DFT results

We ran DFT-PBE on BaCo2AsPO8 (space group #146) (-3% equibiaxial strain in (0001), other strain components zero) and found that its largest spin moment on one atom is 2.573 μB and its mean in-plane stress, positive in tension is -7.479 GPa.
When NiTeO4 (space group #14) is calculated with PBE+U, the largest spin moment on one atom is 1.790 μB.
When Hf2TiVO8 (space group #35) is calculated with DFT-PBEsol, the largest spin moment on one atom is 0.918 μB.
When HfZr2VS8 (space group #156) is calculated with DFT (LDA), the largest spin moment on one atom is 1.062 μB.
We ran DFT-PBE on La2TiBiO6 (space group #146) and found that its largest spin moment on one atom is 0.347 μB.
We ran DFT-PBEsol on Y2Mn2O7 (space group Fd-3m) (spins ferromagnetic) and found that its largest spin moment on one atom is 2.775 μB.
We ran DFT-PBE on Hf10NiBi5 (space group #97) and found that its largest spin moment on one atom is 0.000 μB.
When LiCuV3O7 (space group #11) is calculated with DFT-r2SCAN, the largest spin moment on one atom is 1.480 μB.
We ran DFT-PBE on Ca3Mn7BC (space group #164) and found that its largest spin moment on one atom is 3.440 μB.
When Ba2LaMn4O8 (space group #65) is calculated with DFT-r2SCAN, the largest spin moment on one atom is 4.260 μB.
We ran PBE+U on Ir2CrO6 (space group P42/mnm) and found that its largest spin moment on one atom is 2.860 μB.
When Cs3CrF6 (space group #225) is calculated with DFT-r2SCAN, the largest spin moment on one atom is 2.870 μB.
When CaFeF4 (space group #140) is calculated with AM05+U, the largest spin moment on one atom is 3.792 μB.
We ran DFT-r2SCAN on Sr3IrCr2O9 (space group C2/c) and found that its largest spin moment on one atom is 2.580 μB.
When LaVO3 (space group Pnma) is calculated with DFT-PBEsol (remark: doubtful), the largest spin moment on one atom is 1.720 μB. In the lab, it shows an ordered moment of 1.2 μB (for V).
We ran PBE+U on LaRh4Co3O12 (space group Im-3) and found that its largest spin moment on one atom is 2.100 μB.
When Sr2ScNiO5 (space group #46) is calculated with DFT-r2SCAN, the largest spin moment on one atom is 1.820 μB.
We ran PBE+U on SrBiFeMnO6 (space group #146) (under uniaxial strain of -4.5% in the [0001] direction) and found that its largest spin moment on one atom is 4.162 μB.
When NiO (space group #166) (under uniaxial strain of +2.4% in the [0001] direction, other dimensions fixed) is calculated with DFT-PBEsol, the largest spin moment on one atom is 1.278 μB, the energy relative to the unstrained cell is 4.181 meV/atom and the uniaxial stress, positive in tension is 6.720 GPa. When unstrained NiO (NaCl type, rhombohedrally distorted, R-3m) is measured, the ordered moment is 1.8 μB (for Ni).
We ran DFT-r2SCAN on CsCoAs3O9 (space group #1) and found that its largest spin moment on one atom is 2.720 μB.
We ran DFT-PBE on KFeTe2 (space group #15) and found that its largest spin moment on one atom is 2.663 μB.
We ran DFT-HSE06 on MgCr4S8 (space group #160) and found that its largest spin moment on one atom is 3.090 μB.
We ran PBE+U on MgCuFeF6 (space group #150) and found that its largest spin moment on one atom is 4.330 μB.
When β-TiBr3 (+1.2% isotropic strain within the (0001) plane) is calculated with DFT (LDA), the largest spin moment on one atom is 0.146 μB, the energy relative to the unstrained cell is 1.218 meV/atom and the mean in-plane stress, positive in tension is 0.611 GPa.
We ran DFT-r2SCAN on Mn2Zn2Ta2O9 (space group #165) and found that its largest spin moment on one atom is 4.510 μB.
We ran AM05 on MnZnSe2 (space group #156) (-2.4% isotropic strain within the (11-20) plane) and found that its largest spin moment on one atom is 4.629 μB, its energy relative to the unstrained cell is 6.678 meV/atom and its mean in-plane stress, positive in tension is -1.754 GPa.
We ran DFT-r2SCAN on CaCo3Ti4O12 (space group #204) and found that its largest spin moment on one atom is 2.660 μB. As measured, CaCo3Ti4O12 (Im-3) has an ordered moment of 3.76 μB (for Co, 1.6 K, neutron powder diffraction).
We ran PBE+U on NaFeTiF6 (space group #150) and found that its largest spin moment on one atom is 3.800 μB.
When trigonal MnBi2Se4 is calculated with vdW-DF2, the largest spin moment on one atom is 4.603 μB. Measurements on MnBi2Se4 (C2/m) find an ordered moment of 3.45 μB (single crystal, for Mn, 4.2 K, single-crystal neutron diffraction).
When CdMnTi2O6 (space group Pmc21) is calculated with DFT-r2SCAN, the largest spin moment on one atom is 4.540 μB.
We ran DFT-r2SCAN on K3Cr2Co2O8 (space group #59) and found that its largest spin moment on one atom is 2.730 μB.
We ran DFT-PBEsol on MnMg3SeTe3 (space group #38) (4 GPa) and found that its largest spin moment on one atom is 4.085 μB.